| crystal | space group | case | theory | remark | result | experimental value |
|---|---|---|---|---|---|---|
| Bi₂WO₆ | No. 41 | - | DFT (PBEsol) | - | volume per atom 14 A^3/atom | Bi2WO6 (Pca21): volume = 13.55 Å³/atom (diffraction) |
| AgH₂OCl | No. 51 | (001) biaxial strain, ε = +1% | DFT (PBEsol) | - | theoretical VBM–CBM gap 1.4 eV | - |
| Hf₃SSe₃Te₂ | No. 8 | (100) biaxial strain, ε = -0.8% | r2SCAN+D3(BJ) | - | strain-induced change in total energy 0.821 meV/atom; avg. in-plane stress (+ = tension) -0.545 GPa | - |
| Sc₃IrRhGe | No. 139 | - | DFT (PBEsol) | - | theoretical VBM–CBM gap 0.0 eV | - |
| Mo₃Co₃Pt₂ | No. 25 | - | EAM (force field) | - | volume per atom 14 A^3/atom | - |
| CsVCl3 | P63/mmc | - | PBEsol+U | doubtful | maximum spin magnetic moment on a single atom 2.678 μB | ordered moment = 1.9 μB (CsNiCl3 type, single crystal, for V, extrapolated to 0 K) |
| CrPt₃Se₈ | No. 12 | - | PBEsol+SOC | - | average DOS within approximately ±0.4 eV of the Fermi level 0.275 states/eV per atom; maximum spin magnetic moment on a single atom 2.850 μB; highest atom-resolved orbital moment mL in absolute value 0.018 μB | - |
| InTaF₆ | No. 148 | - | DFT (PBEsol) | - | C11 1.45 GPa; C12 -0.82 GPa; C13 1.32 GPa; C33 4.91 GPa; C44 2.08 GPa | - |